We ran DFT-LDA on SSe2Sn6Te3 (C2) (remark: doubtful: it includes the strain energy of another functional's geometry) and found that its formation energy is -0.3 eV per atom.
We ran DFT (PBEsol) on PPd2SnSr (I4mm) and found that its atomic volume is 20 A^3/atom.
We ran DFT (PBEsol) on MoTiV2 (Fm-3m) (remark: doubtful) and found that its electron-phonon coupling strength λ is 1.431 and its electron mean free path at 300 K is 1.439 nm.
We ran HSE06 hybrid DFT on AgAl6Ti (P4/mmm) (remark: without LO-TO splitting) and found that its highest Γ-point phonon frequency is 314 cm⁻¹.
We ran DFT-LDA on Cd4SSeTe2 (Cm) and found that its atomic volume is 29 A^3/atom.
We ran PET-OMAD-S (machine-learned potential) on Ca6SeTe2S3 (C2) and found that its bulk elastic modulus is 49 GPa.
When Cd2SSe (P-4m2) ((4,4) superlattice) is calculated with r2SCAN meta-GGA, the atomic volume is 27 A^3/atom.
We ran optPBE-vdW on CoNiPt2 (C2/m) and found that its magnetic moment per atom is 0.9 μ_B/atom.
We ran HSE06 hybrid DFT on K3Rb3S2Se3Te (R3) and found that its atomic volume is 38 A^3/atom.
Experimentally, unstrained PbS0.5Se0.5 (alloy, Fm-3m) has a band gap of 0.33 eV (300 K). We ran TASK on Pb2SSe (C2/m) ((001)-plane biaxial strain: -1%) and found that its calculated band gap is 1.2 eV.
We ran HSE06 hybrid DFT on CuGeHf (P-6m2) and found that its density of states N(E) averaged over approximately E_F ± 0.2 eV is 0.336 states/eV per atom.
We ran HSE06 hybrid DFT on Ca2GaIrRuSi (Pmm2) (+6.75% shear, axes [010] and [100]) and found that its frequency of the lowest Γ-point optical mode (negative values denote imaginary frequencies) is 124.5 cm⁻¹.
We ran PET-OMat-S (machine-learned potential) on AlGeSc2Si (Imm2) and found that its polycrystalline shear modulus in the Voigt-Reuss-Hill approximation is 53.12 GPa, its Young's modulus (Voigt–Reuss–Hill average) is 133.5 GPa, its polycrystalline Poisson's ratio ν (Hill average) is 0.257, its speed of sound (longitudinal, polycrystalline) is 6.405 km/s, its aggregate shear-wave velocity V_S is 3.665 km/s and its elastic-constant Debye temperature T_D is 460.3 K.
As measured, LaNbO4 (monoclinic fergusonite, C2/c) has a highest zone-centre phonon of 803.4 cm⁻¹ (powder, 300 K, Raman spectroscopy). When LaNbO4 (C2/m) is calculated with DFT (PBEsol) (remark: without LO-TO splitting), the highest Γ-point phonon frequency is 798 cm⁻¹.
When BaGa2Te4 (P4/nbm) is calculated with N12, the atomic volume is 35 A^3/atom.
When Ge7Si (R3m) is calculated with GFN1-xTB (tight binding), the frequency of the lowest Γ-point optical mode (negative values denote imaginary frequencies) is 43.00 cm⁻¹.